Computed values

GGA-PBEsol run on GeSc2Se2Te2, sheet, +0.5% biaxial strain in its plane finished: density of states within about 0.2 eV of the Fermi energy = 0.286 states/eV per atom
GGA-PBEsol run on MgScB4 (Pmmm) finished: atomic volume = 9.6 Å3/atom
SevenNet-l3i5 (machine-learned potential) run on intermetallic Ti3MoCo8 (#160) (remark: without LO-TO splitting) finished: highest optical phonon frequency at Γ = 373 cm⁻¹
GGA-PBEsol run on ZnGe3O7 (#5) finished: electron effective mass = 0.26 m₀
GGA-PBE run on LaCoO3 (Imma), no spin finished: atomic volume = 11.3 Å3/atom; vs experimental value: LaCoO3 (Pm-3m): volume = 11.15 Å³/atom (diffraction)
GGA-PBE run on BaSrRu2O6 (Amm2) finished: heat of formation = -1.70 eV atom⁻¹
WC run on VC (P-6m2) finished: atomic volume = 9.2 Å3/atom; vs experimental value: VC (Fm-3m): volume = 9.14 Å³/atom (diffraction)
GGA-PBE run on ordered Ba0.5Sr0.5PbO3 (#123) finished: isotropic shear modulus μ (Hill approximation) = 53.53 GPa, VRH-averaged elastic modulus E = 136.4 GPa, elastic constant C11 = 205.5 GPa, elastic constant C12 = 49.27 GPa, elastic constant C13 = 47.73 GPa, elastic constant C33 = 206.1 GPa
GFN1-xTB (tight binding) run on gallium aluminum arsenide Ga2AlAs3 (#8) finished: total energy with respect to the Cm configuration with 44% unlike-atom pairs = 4.869 meV atom⁻¹
CHGNet 0.3.0 (machine-learned potential) run on intermetallic W3Mo4 (#69) finished: atomic volume = 16.1 Å3/atom
WC run on intermetallic Fe2CoNi (#8) finished: magnetic moment = 1.84 μB/atom
GGA-PBE run on Mo (Im-3m), -1.2% uniaxial strain along [111] finished: density of states within about 0.2 eV of the Fermi energy = 0.622 states/eV per atom, average Fermi velocity = 7.873 10⁵ m/s, strain energy = 2.100 meV atom⁻¹, longitudinal stress in uniaxial tension (+) or compression (−) = -3.549 GPa
HSE run on 1T-CrSe2 finished: magnetic moment = 0.82 μB/atom
r²SCAN run on magnesium indium hafnium oxide MgIn2HfO6 (#164) finished: atomic volume = 12.7 Å3/atom
GGA-PBEsol run on cubic GeTe, +3% (001) biaxial strain, out-of-plane dimension fixed finished: average nearest-neighbor distance ⟨d_NN⟩ = 2.946 Å, distance from germanium to the closest atom in its first coordination shell = 2.946 Å, first-shell Ge bond distance (max.) = 3.042 Å
GGA-PBE run on YGaSe2H2 (#25) finished: density of states within about 0.2 eV of the Fermi energy = 0.453 states/eV per atom